Calculated properties

[PET-OMat-S (machine-learned potential)] LaYRhPd [No. 38]: volume per atom = 23.3 A^3/atom
[r2SCAN] Rb₃NbSeTe₃ [No. 160], -2.4% equibiaxial strain in (0001): a-axis lattice constant = 12.31 Å, unit-cell parameter c = 7.490 Å, density ρ = 4.109 g/cm3, mean nearest-neighbour (NN) spacing = 2.831 Å, shortest center-to-vertex distance in the Se coordination polyhedron = 2.373 Å, first-shell Se bond distance (max.) = 2.373 Å
[HSE06] LiBaAs [No. 129]: a-axis lattice constant = 4.654 Å, unit-cell parameter c = 7.249 Å, density ρ = 4.636 g/cm3, mean nearest-neighbour (NN) spacing = 2.927 Å
[PET-MAD-S 1.6 (machine-learned potential)] V4C2AsSe [P-6m2] (remark: without LO-TO splitting): maximum zone-center phonon frequency (no LO-TO splitting) = 613 cm-1
[PBEsol] Ca3BBiO3 [P63/mmc]: formation energy = -2.37 eV atom⁻¹
[r2SCAN] KZn₂BO₃Cl₂ [No. 155], -0.75% equibiaxial strain in (0001): strain energy per atom = 0.777 meV atom⁻¹, ⟨σ∥⟩ (tension positive) = -0.800 GPa
[PBEsol] ordered Sn₀.₈Ge₀.₂Te [No. 79]: computed minimum direct band gap = 0.288 eV
[HSE12] ordered Ga₀.₆In₀.₄Bi [No. 119], +2.4% equibiaxial strain in (100): volume per atom = 35.4 A^3/atom
[LDA] In₂BP₃ [No. 119]: computed band-gap energy = 0.26 eV
[SevenNet-l3i5 (machine-learned potential)] YGa₄ScN₆ [No. 156]: volume per atom = 13.3 A^3/atom
[r2SCAN] Y2ScInN4 [P4/mmm], -1.5% biaxial strain in the (001) plane: perpendicular strain ε⊥ along the (001) normal = 0.924 %
[optB88-vdW] SnTe [No. 166], -0.75% equibiaxial strain in (0001): computed band-gap energy = 0.00 eV; vs lab value: unstrained SnTe (Fm-3m): band gap = 0.2 eV
[MGGAC] HfPtSi [No. 216]: directionally averaged hole effective mass (harmonic mean) = 0.413 m_e
[r2SCAN] ordered Mg₀.₇₅Hg₀.₂₅S [No. 215] (remark: without LO-TO splitting): maximum zone-center phonon frequency (no LO-TO splitting) = 348 cm-1
[SevenNet-l3i5 (machine-learned potential)] CdCu₂Zn₂Se₅ [No. 160]: elastic modulus C44 = 9.01 GPa, ν_VRH = 0.394, longitudinal sound speed in the polycrystalline material = 3.650 km s⁻¹, aggregate shear-wave velocity VS = 1.528 km s⁻¹, Debye temperature ΘD from the average sound velocity = 179.7 K
[PBEsol] Ti₄Pt₃Cu [No. 47]: bulk modulus = 195 GPa